Calculations on Sn₂V₂ZrHf [Cmcm] with SevenNet-0 (machine-learned potential) (remark: doubtful: it relaxed to a cell whose proportions differ from the given one's by over 8%) yield a K0 of 86 GPa.
Calculations on Al₃Rh [Cmcm] with DFT-PBEsol yield a mean density of states in a window of roughly ±0.2 eV centred on EF of 0.365 states/eV per atom, a G_Hill of 59.25 GPa, an aggregate Young's modulus Y (VRH) of 155.5 GPa, a polycrystalline Poisson's ratio ν (Hill average) of 0.312, a polycrystalline P-wave velocity of 6.407 km/s and a speed of sound (shear waves, polycrystal) of 3.347 km/s.
Calculations on AlNaMg₂Te₄ [I4̄2m] (using the Mg₂AgAlTe₄ cell parameters) with hybrid DFT (HSE06) yield a computed min. direct gap of 3.401 eV.
With DFT-PBEsol, we obtain for Ni₄RhTa [F4̄3m] (under biaxial strain of +1.5% in the (001) plane) a softest optical mode frequency at q = 0 (negative if unstable) of 99.31 1/cm.
Calculations on Al₂In₅Sb₇ [R3m] with PET-OMat-S (machine-learned potential) yield an E_f of -0.11 eV per atom.
With DFT-PBEsol, we obtain for GaNaS₂ [P3̄m1] a reciprocal of the direction-averaged inverse hole effective mass of 0.558 mₑ, a G_Hill of 32.86 GPa, an aggregate Young's modulus Y (VRH) of 83.43 GPa, an elastic constant C11 of 126.1 GPa and an elastic constant C12 of 47.64 GPa.
Calculations on AlGa₆YN₈ [P4̄2m] with PET-OMAD-S (machine-learned potential) yield a K0 of 169 GPa.
Calculations on Co₂MoNb₃ [Fmm2] with PBEsol+DMFT yield a max. long-lived d moment (PM state) of 0.144 μ_B, a maximum equal-time d-shell moment of 1.800 μ_B and a quasiparticle mass enhancement of 1.182.
Experimentally, NbLaBa2O6 (C2/m) has a volume of 16.10 Å³/atom (diffraction). Calculations on NbLaBa₂O₆ [I4/m] with DFT-PBEsol yield an atomic volume of 15.9 Å^3/atom.
With MACE-MPA-0 (machine-learned potential), we obtain for L12 TiCo3 [Pm-3m] (-1.5% biaxial strain in the (001) plane) a strain energy of 2.869 meV per atom and an average in-plane stress (tensile positive) of -2.820 GPa.
Measurements on MgSiO3 (enstatite, Pbca) at ambient pressure find a thermal conductivity of 4.34 W/(m K) (293 K) and a thermal conductivity of 4.5 W/(m K) (298 K, average of literature measurements, mostly 20-35 C). Calculations on MgSiO₃ (magnesium metasilicate) [R3c] (under 1.5 GPa pressure) with DFT-PBEsol yield a softest optical mode frequency at q = 0 (negative if unstable) of 272.6 1/cm, a mean κ_lat (T = 300 K) of 21.13 W/(m·K), a phonon thermal conductivity perpendicular to the c-axis at 300 K of 21.46 W/(m·K), a lattice thermal conductivity in the c direction at 300 K of 20.48 W/(m·K) and a κl,avg (300 K, no isotope scattering) of 21.48 W/(m·K).
Calculations on Sn₄Se₃Te [R3̄m] (under biaxial strain of -0.75% in the (0001) plane) with DFT-PBEsol yield a softest optical mode frequency at q = 0 (negative if unstable) of 35.43 1/cm.